Simulation summary

K₂AgF₃ in P3̄m1 by PBE+U => calculated VBM–CBM gap 2.12 eV
α-Ta2C in P-3m1, -2.4% biaxial strain in the (0001) plane by LDA => calculated VBM–CBM gap 0.00 eV [experiment: unstrained Ta2C (P-3m1): band gap 0 eV (a metal, no gap)]
WVO₄ in Cmmm by AM05 => calculated VBM–CBM gap 0.00 eV
LiFeO2 in P63mc by PBE (remark: not the ground state) => calculated VBM–CBM gap 0.00 eV
HfGeSi₄N₈ in I4̄, uniaxial strain ∥ [001]: +0.5% by GLLB-SC => calculated VBM–CBM gap 4.20 eV
CsCl-type potassium iodide by r²SCANh => calculated VBM–CBM gap 4.71 eV [experiment: KI (rocksalt, Fm-3m): band gap 6.0 eV]
MgZn₇O₈ in Pm, uniaxial strain ∥ [001]: -1% by GLLB-SC => calculated VBM–CBM gap 2.66 eV
Hf₃ZrO₈ in P1, ε_biax = -0.75% in the (001) plane by HSE06@PBE => calculated VBM–CBM gap 6.13 eV
W2Mo2Se3STe4, sheet, +0.5% biaxial strain in its plane by PBE => calculated VBM–CBM gap 1.25 eV
MgMnF₄ in Cmmm, uniaxial strain ∥ [010]: +3% by HSE06 => calculated VBM–CBM gap 5.11 eV
RuGe in Pm3̄m, same cell size and shape as RuSi by HSE06 => calculated VBM–CBM gap 0.00 eV [experiment: unstrained RuGe (B20 cubic, P213): band gap 0.15 eV (ceramic, electrical resistivity)]
zinc silicon nitride in P6̄m2 by PBEsol+D3(BJ) => calculated VBM–CBM gap 0.00 eV
Hf₅SiN₈ in R3̄m by HSE06@PBE => calculated VBM–CBM gap 2.24 eV
ZrGeSiO₆ in P2 by HSE06@PBE => calculated VBM–CBM gap 6.36 eV
Cd₂TeSe in P4̄m2, ε_biax = -4.5% in the (001) plane by mBJ => calculated VBM–CBM gap 1.45 eV
Ga₅P₄As in R3m, uniaxial strain ∥ [11̄00]: +1.6% by r2SCAN => calculated VBM–CBM gap 1.52 eV [experiment: unstrained Ga5P4As (alloy, F-43m): band gap 2.2 eV (300 K)]
LuGa₂AlO₆ in R3, R3-ordered, unlike-pair fraction 46% by HSE06@PBE => calculated VBM–CBM gap 5.22 eV
GaAl2N3 in P63mc, +5.4% shear strain between [1-100] and [0001] by PBE => calculated VBM–CBM gap 2.93 eV [experiment: GaAl2N3 (alloy, P63mc): band gap 4.87 eV (film, optical transmittance and reflectance)]
In₂Ga₃Al₃N₈ in Pm by WC => calculated VBM–CBM gap 1.00 eV
Ba₃IrMn₂O₉ in R3m, -4.5% biaxial strain in (0001), no Poisson relaxation by RPBE => calculated VBM–CBM gap 0.00 eV
Ge₂BiSb₃S₈ in C222 by HSE06 (remark: doubtful: the step to a band edge, which was taken from another method's bands, may not hold here) => calculated VBM–CBM gap 0.00 eV
HfZr₅Ti₄Si₆ in Amm2, +3% biaxial strain in (001), no Poisson relaxation by PBE => calculated VBM–CBM gap 0.00 eV
1T-titanium(IV) telluride by r2SCAN => calculated VBM–CBM gap 0.00 eV [experiment: band gap 0 eV (metallic, no gap)]
MgZnO₂ in R3m, ε_biax = -4.5% in the (0001) plane by HSE06@PBE => calculated VBM–CBM gap 3.40 eV [experiment: Mg0.5Zn0.5O (alloy): band gap 4.5 eV (film, metastable solid solution)]